Computed values

formula; space group; case; method; remark; result; observed
Li2InAlSe4; I-4; -; DFT (PBEsol); -; incompressibility 36 GPa; -
CaBiSbF8; Cm; -; DD-RSH-CAM; -; calculated minimum direct band gap 8.450 eV; -
In3BAsSb3; Pm; -; DFT (r2SCAN); -; "ρ 5.694 g cm⁻³; average distance from each atom to its closest neighbor 2.506 Å; cell length a 7.541 Å; unit cell dimension b 4.318 Å; c-axis lattice parameter 7.590 Å; lattice parameter β (conventional cell) 110.2 deg"; -
Cd2MgZn3O6; P1; -; r2SCAN+D3(BJ); -; ΔH_f -1.68 eV/atom; -
Hf2ZrIn; P4/mmm; -; revTPSS; doubtful: it includes the strain energy of another functional's geometry; ΔH_f -0.12 eV/atom; -
Al3PAs2; P63mc; on the lattice of Ga3PAs2; DFT (LDA); -; calculated minimum direct band gap 1.893 eV; -
In2Ga3P2As3; R3m; -; DFT (PBEsol); -; "lowest optical phonon frequency at Γ (imaginary shown as negative) 36.97 cm⁻¹; orientation-averaged phonon thermal conductivity at 300 K 15.54 W/m·K; phonon thermal conductivity perpendicular to the c-axis at 300 K 17.88 W/m·K; mean κ_lat of the monoisotopic crystal at T = 300 K 15.67 W/m·K"; -
cubic copper nitride; -; (110)-plane biaxial strain: +0.8%; hybrid DFT (HSE06); -; volume 14.0 A^3/atom; unstrained Cu3N (Pm-3m): volume = 13.87 Å³/atom (diffraction)
In4Se3S; R3m; +2% biaxial strain in the (0001) plane; r2SCAN+D3(BJ); -; "cell length a 4.065 Å; c-axis lattice parameter 49.35 Å; ρ 5.137 g cm⁻³; average distance from each atom to its closest neighbor 2.632 Å; d_min(S–first shell) 2.571 Å; maximum distance from S to its first-shell neighbors 2.571 Å"; -
PdNi2Sn4; R-3m; at 4 gigapascals; MACE-MPA-0 (machine-learned potential); -; lowest optical phonon frequency at Γ (imaginary shown as negative) 80.95 cm⁻¹; -
Ni4ZnSb; C2/m; -; DFT (r2SCAN); -; ΔH_f -0.06 eV/atom; -
Hg2PbGeP4; I-4; -; DFT (PBEsol); -; incompressibility 65 GPa; -
Al4AsBi3; Pmm2; -; SevenNet-l3i5 (machine-learned potential); -; volume 31.2 A^3/atom; -
Hg4Zn3Se2Te5; R3m; -; BEEF-vdW; without LO-TO splitting; highest phonon wavenumber at q = 0 (without LO–TO splitting) 199 cm⁻¹; -
Ti2InAlC; P4/mmm; on the lattice of Sc2InAlC; DFT (LDA); -; density of states within about 0.2 eV of the Fermi energy 0.943 states/eV per atom; -
NbCoGa2; P4/mmm; -; PET-OMat-S (machine-learned potential); -; "arithmetic mean of the Voigt and Reuss shear moduli 65.62 GPa; isotropic Young's modulus in the Voigt–Reuss–Hill (VRH) scheme 172.1 GPa; elastic tensor component C11 234.9 GPa; elastic tensor component C12 100.3 GPa; elastic tensor component C13 125.9 GPa; elastic tensor component C33 197.1 GPa"; -
Bi3AlTe6; R3m; -; DFT (LDA); without LO-TO splitting; highest phonon wavenumber at q = 0 (without LO–TO splitting) 260 cm⁻¹; -
CaHgF4; P4/mmm; -; PET-MAD-S 1.6 (machine-learned potential); -; ΔH_mix relative to CaF2 (Fm-3m) and HgF2 (Fm-3m) -5.321 meV/atom; -
Ga2Al2N3P; Cm; -; DFT (r2SCAN); -; ΔH_f -0.72 eV/atom; -
BaSr2Ca2Te5; C2/m; -; DFT (r2SCAN); -; "m_h* (harmonic average over directions) 0.383 mₑ; arithmetic mean of the Voigt and Reuss shear moduli 22.20 GPa; isotropic Young's modulus in the Voigt–Reuss–Hill (VRH) scheme 55.06 GPa; maximum phonon frequency at Γ (simulation cell) 173.4 cm⁻¹; ΔH_mix relative to BaCa4Te5 (C2/m) and BaSr4Te5 (C2/m) 7.606 meV/atom; Poisson's ratio (Voigt–Reuss–Hill average) 0.240"; -
CsCl-type ZnMn; -; -; vdW-DF; -; net magnetic moment μ 1.50 μB per atom; -
ZnCdGa4O8; F-43m; -; DFT (PBEsol); -; "relative permittivity ε_r (electronic contribution, averaged over directions) 4.389; orientation-averaged phonon thermal conductivity at 300 K 10.48 W/m·K; mean κ_lat of the monoisotopic crystal at T = 300 K 10.59 W/m·K; static refractive index n(0) averaged over directions 2.095; refractive index difference n_e − n_o 0.000"; -
L12 Fe3Pt; Pm-3m; -1.5% biaxial strain in the (111) plane; DFT (PBEsol); -; volume 12.1 A^3/atom; unstrained Fe3Pt (Pm-3m): volume = 12.97 Å³/atom (diffraction)
CaAgSCl; R-3m; -; DFT (LDA); -; average electron effective mass 0.39 mₑ; -
ScWO4; Cmmm; -; DFT (PBEsol); -; incompressibility 214 GPa; -
Mn2FePt9; P-3m1; -; PET-OMat-S (machine-learned potential); -; "elastic tensor component C44 65.53 GPa; Poisson's ratio (Voigt–Reuss–Hill average) 0.328; v_L (polycrystal) 4.106 km s⁻¹; v_t (polycrystal) 2.076 km s⁻¹; elastic-constant Debye temperature T_D 280.6 K"; -
Mg2Cd2SeTe3; Fmm2; -; PET-OMAD-S (machine-learned potential); -; "arithmetic mean of the Voigt and Reuss shear moduli 11.30 GPa; isotropic Young's modulus in the Voigt–Reuss–Hill (VRH) scheme 30.93 GPa; Poisson's ratio (Voigt–Reuss–Hill average) 0.368; v_L (polycrystal) 3.370 km s⁻¹; v_t (polycrystal) 1.540 km s⁻¹; elastic-constant Debye temperature T_D 162.7 K"; -
TaNi6Cd; P4/mmm; -; DFT (PBEsol); -; "elastic tensor component C33 272.9 GPa; elastic tensor component C44 120.1 GPa; Poisson's ratio (Voigt–Reuss–Hill average) 0.310; v_L (polycrystal) 5.397 km s⁻¹; v_t (polycrystal) 2.829 km s⁻¹; elastic-constant Debye temperature T_D 410.6 K"; -
Cs2RbTlPd2S4; Cm; -; DFT (PBEsol); without LO-TO splitting; highest phonon wavenumber at q = 0 (without LO–TO splitting) 321 cm⁻¹; -
In2GaN3; P-3m1; -; DFT (LDA); -; volume 11.2 A^3/atom; -
LaNbO4 (lanthanum niobate); Cmc21; -; hybrid DFT (HSE06); -; volume 13.6 A^3/atom; LaNbO4 (C2/c): volume = 13.85 Å³/atom (diffraction)
V2Pb; I4/mmm; -; hybrid DFT (HSE06); without LO-TO splitting; highest phonon wavenumber at q = 0 (without LO–TO splitting) 280 cm⁻¹; -